We ran hybrid DFT (HSE06) on trigonal scandium(III) telluride (P3m1) and found that its calculated least direct gap is 1.89 eV and its calculated band gap with spin-orbit coupling is 0.69 eV.

When chalcopyrite CdGeP2 (I-42d) is calculated with hybrid DFT (HSE06), the calculated least direct gap is 1.75 eV and the calculated band gap with spin-orbit coupling is 1.74 eV. In the lab, CdGeP2 (I-42d) shows a band gap of 1.72 eV (chalcopyrite, 298 K, direct) and a band gap of 1.8 eV (0 K).

When K2GeTe3O12 (R-3m) is calculated with hybrid DFT (HSE06), the calculated least direct gap is 2.94 eV.

We ran hybrid DFT (HSE06) on tetragonal CaCdO2 (P4/mmm) and found that its calculated least direct gap is 2.79 eV. Measurements on Cd0.5Ca0.5O (alloy, Fm-3m) find an optical gap of 2.83 eV.

When stannite copper zinc silicon selenide is calculated with hybrid DFT (HSE06), the calculated least direct gap is 1.61 eV and the calculated band gap with spin-orbit coupling is 1.54 eV. Experiment gives Cu2ZnSiSe4 (wurtz-stannite, Pmn21) a smallest direct gap of 2.35 eV (300 K) and a band gap of 2.2 eV (indirect, E parallel to c, extrapolated to 0 K).

We ran hybrid DFT (HSE06) on cubic Cd3BeTe4 (P-43m) and found that its calculated least direct gap is 2.09 eV and its calculated band gap with spin-orbit coupling is 1.79 eV.

We ran hybrid DFT (HSE06) on triclinic K2GeSe3 (P-1) and found that its calculated least direct gap is 2.77 eV.

When orthorhombic ScInTe3 (Cmc21) is calculated with hybrid DFT (HSE06), the calculated least direct gap is 1.21 eV and the calculated band gap with spin-orbit coupling is 0.75 eV.